Calculated properties

[r²SCAN+D4] monoclinic TiTaSe4 in P2/m: magnetic moment = 0.00 Bohr magnetons per atom
[hybrid DFT (HSE06)] orthorhombic YInN2 in Pmma: BTE-calculated a-axis lattice thermal conductivity κ_L at T = 300 K at the HSE06 level = 24.49 W/m-K, κ_L along b at 300 K (BTE, HSE06) = 15.40 W/m-K, lattice thermal cond. κ_latt ∥ c (T = 300 K, HSE06, Boltzmann eq.) = 11.88 W/m-K, MFP below which phonons contribute 50% of κ_lat at 300 K (HSE06, BTE) = 104.0 nm, average isotopically pure lattice thermal conductivity at 300 K (BTE, HSE06) = 17.28 W/m-K, proportion of heat-carrying phonon scattering due to 4-phonon interactions at 300 K (Peierls-Boltzmann equation, HSE06 hybrid functional) = 10.0 %
[hybrid DFT (HSE06)] triclinic BGGS (BaGa2GeS6) in P1: calculated band gap = 3.90 eV; vs measured: BaGa2GeS6 (trigonal, R3): band gap = 3.23 eV
[r²SCAN+rVV10] romarchite (tin monoxide): enthalpy of formation = -1.43 eV/atom; vs measured: formation enthalpy = -280.7 kJ/mol (298 K)
[DFT (r2SCAN)] rhombohedral Ni3Ge2 in R-3m: shear modulus = 74 GPa, elastic modulus = 192 GPa
[DFT (r2SCAN)] orthorhombic ZrRh in Cmcm: average volume per atom = 18.1 Å³ per atom; vs measured: ZrRh (Pm-3m): volume = 17.24 Å³/atom (diffraction)
[perturbation theory (r²SCAN)] AgZn2GaS4 in I-42m: AMSET input high-frequency relative permittivity = 5.9
[r²SCANh] cubic ordered Mg0.75Zn0.25Se in P-43m: calculated band gap = 3.37 eV
[DFT (r2SCAN)] orthorhombic TaGa in Pnma: calculated density = 12.82 g/cm3, atomization energy per atom = 5.65 eV/atom, total DOS at the Fermi energy = 0.169 per eV per atom
[DFT (r2SCAN)] trigonal potassium hexafluorogermanate (K2GeF6) in P-3m1: average electron effective mass = 0.64 m_e
[DFT (r2SCAN)] rhombohedral Sc4Bi3Se in R-3m, (01-18)-oriented surface: surface formation energy = 0.49 J m-2
[r²SCAN+U] rhombohedral MnZrO3 in R-3: calculated band gap = 3.63 eV
[hybrid DFT (HSE06)] monoclinic KVO2(TeO4)·H2O in P21/c: calculated band gap = 4.20 eV
[r²SCAN+U] RbK2GdV2O8 in P-3m1: calculated density = 3.86 g/cm3, E_compound − E_competing phases = 1 meV atom⁻¹
[HSE06, on the structure from r²SCAN+U, of the electrons alone, at long wavelengths] monoclinic Li4NiFe3(PO4)4 in Pm: birefringence Δn = 0.009, refraction index = 1.713
[r²SCAN+rVV10] orthorhombic BaZn2O3 in Cmc21, (100)-oriented surface: surface formation energy = 1.00 J m-2